When Sc4Zr5C6N2HF (R3m, #160) (compare: mixture) is calculated with BEEF-vdW against the same mixture relaxed again, the energy in BEEF-vdW above the mixture of its competing phases is 26 meV per atom.
We ran r2SCAN+rVV10 on Mn3O2(TeO3)2 (C2, #5) and found that its volume is 13.4 Å³ per atom.
We ran r2SCAN on Ge2MoN4 (P21/m, #11) and found that its shear modulus is 59 GPa and its Young's modulus is 159 GPa.
We ran r2SCAN+rVV10 on Li3AlP2 (Cmce, #64) and found that its energy of formation is -0.85 eV per atom.
When Sc8Ag4Ga3Sn (Pm-3m, #221) is calculated with r2SCAN, the energy of formation is -0.49 eV per atom.
We ran r2SCAN on the (30-31) surface of CaAl3 (P63/mmc) and found that its work function is 3.34 eV.
When CsDyZnSe3 (Cmcm, #63) is calculated with DD-r2SCANH (remark: 4f levels left out), the calculated band gap is 3.65 eV.
When ordered In0.5Ga0.5AlTe3 (P1, #1) is calculated with DD-RSH-CAM with spin-orbit coupling, the calculated excess of the least direct gap over the band gap by DD-RSH-CAM is 0.18 eV.
We ran r2SCAN+U on Ca6VMo5O24 (P-1) (remark: the magnetic order is undecided) and found that its largest atomic moment is 0.40 μB.
We ran PBEsol on ZrTiGeO6 (P321) and found that its bulk modulus is 208 GPa.
When the (111) surface plane of ordered CuGa0.75Al0.25Te2 (P-4, #81) is calculated with r2SCAN+rVV10 (remark: may be polar), the surface energy is 0.62 J/m².
When H in an interstitial position in Be4Sb2Te3 (I41/amd, #141) is calculated with r2SCAN+rVV10, against HSE06's band edges, the defect's donor level, below the conduction-band bottom is 1.10 eV, the defect's acceptor level, above the valence-band top is 0.38 eV, the defect's deepest level, from the nearer band edge is 0.38 eV and the formation energy of interstitial H⁺ at the valence-band top is 1.53 eV.
When TiWCo2Ge2 (I-42d, #122) is calculated with r2SCAN, the energy of formation is -0.39 eV per atom.
When Ba8Sr7Ca8EuMo8O48 (P1, #1) is calculated with HSE06, the calculated band gap is 0.76 eV.
When K2La5In2Te6 (P-3m1, #164) is calculated with PBEsol, the net moment is 0.00 μB per atom.
We ran r2SCAN on Sc2Ti4N5 (C2/m) and found that its bulk modulus is 218 GPa.
When Ba2CuO(PO4) (Pbcm, #57) is calculated with r2SCAN, the energy of formation is -2.60 eV per atom.
When BaTe2O7 (P212121, #19) is calculated with r2SCAN, the bulk modulus is 77 GPa.
When NaAgAu2Ti2O6 (Cmcm) is calculated with r2SCAN, the energy of formation is -1.98 eV per atom.
We ran r2SCAN on Ta3CdP2S2 (P-6m2, #187) and found that its net moment is 0.00 μB per atom.
We ran optB86b-vdW on CuBeTe2 (R3m, #160) and found that its volume is 23.7 Å³ per atom.
We ran r2SCAN on H in an interstitial position in ordered Zr0.2Ti0.8N (I4/m, #87) and found that its binding energy of one added H atom is -2.14 eV, its volume that one added H atom takes up is 2.9 Å³ and its change of the cell's net moment with one H atom added is 0.00 μB.
When TaGe2 (Fddd, #70) is calculated with r2SCAN, the energy of formation is -0.15 eV per atom.
We ran r2SCAN+rVV10 on HgCdBe3Se5 (C2221, #20) and found that its volume is 21.1 Å³ per atom.
We ran r2SCAN on Sr3PtHf2O9 (P21/c, #14) and found that its bulk modulus is 174 GPa.
When GdSc22AlTe12S24 (Pmm2, #25) (anion: S) is calculated with r2SCAN+rVV10, the energy of hydrolysis to H2S is -1.45 eV per H₂O.
We ran r2SCAN on Hg2Ta2O7 (C2/c, #15) and found that its shear modulus is 79 GPa and its Young's modulus is 205 GPa.
We ran PBEsol on TaPd5Te (P4/mmm, #123) and found that its bulk modulus is 140 GPa.
We ran r2SCAN on Si3N4 (P2/m, #10) and found that its volume is 11.7 Å³ per atom. Measurements on Si3N4 (P63/m) find a volume of 10.42 Å³/atom (diffraction).
When Sr3Ca3CuNi4O15 (C2, #5) is calculated with r2SCAN, the energy of formation is -2.03 eV per atom.
We ran r2SCAN on Ag7Zr4O12 (P31m, #157) and found that its density is 5.84 g/cm³, its cohesive energy is 5.27 eV/atom and its states at Fermi level is 0.344 per eV per atom.
We ran r2SCAN+D4 on BiTe3 (Cmcm) and found that its energy of formation is -0.03 eV per atom.